Calculated properties

We ran HSE06 on barium niobium oxide (Ba4Nb2O9) (space group P6_3/m) (remark: doubtful: it includes the strain energy of another functional's geometry) and found that its formation energy is -2.98 eV/atom.

We ran PBEsol on the Ti-Cu-Ag compound Ti4CuAg5 (space group Amm2) and found that its formation energy is 0.06 eV/atom.

When SrHOI (space group Pnma) is calculated with r²SCAN, the formation energy is -2.10 eV/atom.

We ran HSE06 on ScS (space group P63/mmc) (remark: doubtful: it includes the strain energy of another functional's geometry) and found that its formation energy is -2.05 eV/atom. In the lab, ScS (Fm-3m) shows a formation enthalpy of -413 kJ/mol (powder, 298 K, mass-loss Knudsen effusion).

We ran PBEsol on Ti2Ta2Co4Al5Ni3 (space group Cm) and found that its formation energy is -0.25 eV/atom.

When La6Sb2AsBr6 (space group P-31m) is calculated with PET-MAD-S 1.6 (machine-learned potential) (remark: doubtful: it includes the strain energy of another functional's geometry), the formation energy is -2.03 eV/atom.

We ran r²SCAN on TaWCo3 (space group Cc) and found that its formation energy is 0.08 eV/atom.

We ran PET-OMat-S (machine-learned potential) on the Fe-Co-Ni compound FeCo2Ni (space group P4mm) and found that its formation energy is -0.01 eV/atom.

We ran PET-OMat-S (machine-learned potential) on Rb2CdSbH (space group P21/m) and found that its formation energy is -0.31 eV/atom.

We ran WC on the Y-Sc-Rh compound Y2ScRh3 (space group P4/mmm) (remark: doubtful: it includes the strain energy of another functional's geometry) and found that its formation energy is -0.89 eV/atom.

When La3CuSiS7 (space group P6_3) is calculated with LDA (remark: doubtful: it includes the strain energy of another functional's geometry), the formation energy is -1.80 eV/atom.

We ran PET-OMat-S (machine-learned potential) on ordered Ta0.75Nb0.25Ni2Cu (space group Fmm2) and found that its formation energy is -0.20 eV/atom.